DFT results

| Crystal | Space group | experimental value | Functional | Result |
|---|---|---|---|---|
| FeTa2S6 | Cm | - | r2SCAN | powder d 52.9 pm/V; largest d with pump and harmonic polarised alike 76.6 pm/V; Miller ratio 0.043 pm/V |
| chalcopyrite AgAlSe2 | - | - | r2SCAN | powder d 10.0 pm/V; largest d with pump and harmonic polarised alike 13.7 pm/V; Miller ratio 0.075 pm/V |
| As2O5 | P41212 | - | r2SCAN | powder d 0.00 pm/V; largest d with pump and harmonic polarised alike 0.00 pm/V |
| Sr3P4 | Fdd2 | - | r2SCAN | powder d 14.6 pm/V; largest d with pump and harmonic polarised alike 25.4 pm/V; Miller ratio 0.037 pm/V |
| SnGe3Se4 | Pm | - | r2SCAN | powder d 54.7 pm/V; largest d with pump and harmonic polarised alike 91.1 pm/V; Miller ratio 0.028 pm/V |
| Bi10Mo3O24 | C2 | - | r2SCAN | powder d 1.31 pm/V; largest d with pump and harmonic polarised alike 2.35 pm/V; Miller ratio 0.018 pm/V |
| TeO2 | Pmc21 | - | r2SCAN | powder d 9.42 pm/V; largest d with pump and harmonic polarised alike 15.3 pm/V; Miller ratio 0.174 pm/V |
| Bi3GaO6 | Cmc2_1 | - | r2SCAN | powder d 5.35 pm/V; largest d with pump and harmonic polarised alike 6.35 pm/V; Miller ratio 0.054 pm/V |
| Na3MoO3F3 | R3 | - | r2SCAN | powder d 1.20 pm/V; largest d with pump and harmonic polarised alike 2.16 pm/V; Miller ratio 0.399 pm/V |
| ScSnF7 | P2_1 | - | r2SCAN | powder d 0.08 pm/V; largest d with pump and harmonic polarised alike 0.13 pm/V; Miller ratio 0.032 pm/V |
| MgIn2SnO6 | R3 | - | r2SCAN | powder d 1.25 pm/V; largest d with pump and harmonic polarised alike 1.88 pm/V; Miller ratio 0.046 pm/V |
| ZnGaAlTe2Se2 | P1 | - | r2SCAN | powder d 38.0 pm/V; largest d with pump and harmonic polarised alike 61.1 pm/V; Miller ratio 0.155 pm/V |
| Cu2ZnSiTe3S | Cm | - | r2SCAN | powder d 101 pm/V; largest d with pump and harmonic polarised alike 175 pm/V; Miller ratio 0.142 pm/V |
| Li2VO2(PO4) | Pna21 | - | r2SCAN | powder d 2.32 pm/V; largest d with pump and harmonic polarised alike 3.72 pm/V; Miller ratio 0.202 pm/V |
| cubic BAs | - | refractive index = 3.02 (single crystal, at 778 nm, Brewster angle) | r2SCAN | powder d 10.9 pm/V; largest d with pump and harmonic polarised alike 14.9 pm/V; refractive index 3.053; Miller ratio 0.019 pm/V |
| AgAlGeSe4 | I-4 | - | r2SCAN | powder d 33.1 pm/V; largest d with pump and harmonic polarised alike 45.2 pm/V; Miller ratio 0.188 pm/V |